CsUVO6 (P21/c): calculated and measured properties

Density
- calculated, r2SCAN: 5.42 g/cm³
- calculated, r2SCAN+rVV10: 5.59 g/cm³
- lab: 5.51 g/cm³ (margaritasite)

Volume
- calculated, r2SCAN+rVV10: 17.09 Å³/atom
- calculated, r2SCAN: 17.64 Å³/atom
- lab: 17.35 Å³/atom (diffraction)
- lab: 17.31 Å³/atom (diffraction)